Simulation summary

Q: What does HSE06 give for Ra4Ba4PbGe3 [Pm]?
A: The theoretical least direct gap is 0.16 eV.

Q: What does HSE06 give for CaMn2F6 [C2/c]?
A: The theoretical least direct gap is 5.81 eV.

Task: estimate the HSE06 result for Rb2GeTeO6 [P-31c].
Answer: theoretical least direct gap 4.74 eV

Task: estimate the HSE06 result for CsKFe4O7 [P63mc].
Answer: theoretical least direct gap 3.70 eV and density 4.15 g/cm³

Task: estimate the HSEsol result for Li3LaO3 [R-3].
Answer: theoretical least direct gap 5.95 eV and density 4.06 g/cm³

Task: estimate the HSE06 result for K3Au3Bi2 [P63mc].
Answer: theoretical least direct gap 1.63 eV

Task: estimate the HSE06 result for Ca3Fe2O5I2 [I4/mmm].
Answer: theoretical least direct gap 3.17 eV

Q: What does HSE06 give for calcite-type GaBO3?
A: The theoretical least direct gap is 6.21 eV.

Q: What does HSE06 give for BaYCuSe3 [Cmcm]?
A: The theoretical least direct gap is 2.08 eV.

Q: What does HSE06 give for Tl2CdF4 [I4/mmm]?
A: The theoretical least direct gap is 4.92 eV, the density is 7.22 g/cm³ and the energy above competing phases is 21 meV/atom.

Task: estimate the HSE06 result for YAcS3 [Pnma].
Answer: theoretical least direct gap 1.63 eV

Q: What does HSE06 give for Mg3SiO4F2 [Pnma]?
A: The theoretical least direct gap is 7.19 eV.

Task: estimate the r2SCANh result for Sr2InTaO6 [R-3].
Answer: theoretical least direct gap 5.91 eV, density 7.05 g/cm³ and energy above competing phases 5 meV/atom
In the lab, Sr2InTaO6 (P21/c) shows a band gap of 3.84 eV (powder, diffuse reflectance).

Q: What does PBE give for Sm3O3I2Cl [Cmme] (remark: 4f levels left out)?
A: The theoretical least direct gap is 4.26 eV.

Task: estimate the HSEsol result for NaCuZnS2 [P21/m].
Answer: theoretical least direct gap 1.77 eV and density 4.06 g/cm³

Task: estimate the HSE06 result for YHfRhAs2 [R3m].
Answer: theoretical least direct gap 0.77 eV

Task: estimate the HSE06 result for BeZn2P2 [P42/nmc].
Answer: theoretical least direct gap 1.13 eV

Task: estimate the HSE06 result for Rb2Be2PtSe4 [C2/m].
Answer: theoretical least direct gap 2.75 eV

Q: What does HSE06 give for AuTe2Cl [Cmcm]?
A: The theoretical least direct gap is 0.84 eV.

Task: estimate the r²SCAN result for CaHgO2 [P63/mmc].
Answer: theoretical least direct gap 2.74 eV

Task: estimate the PBE result for CsLa2Ti2NbO10 [P4/mmm].
Answer: theoretical least direct gap 1.84 eV
When it is measured, the optical gap is 3.85 eV (Dion-Jacobson layered perovskite, powder, direct-gap Tauc plot, slightly oxygen-deficient, UV-vis reflectance Tauc plot).

Q: What does r2SCANh give for ordered Mg0.25Zn0.75S [P3m1]?
A: The theoretical least direct gap is 3.28 eV, the density is 3.70 g/cm³ and the energy above competing phases is 55 meV/atom.
In experiments on Mg0.25Zn0.75S (alloy, P63mc), the band gap is 3.95 eV (film, 300 K, optical transmission).

Task: estimate the HSE06 result for CsSc(SeO4)2 [P-3m1].
Answer: theoretical least direct gap 6.05 eV and density 3.31 g/cm³

Task: estimate the HSE06 result for TeSe2 [C2].
Answer: theoretical least direct gap 1.31 eV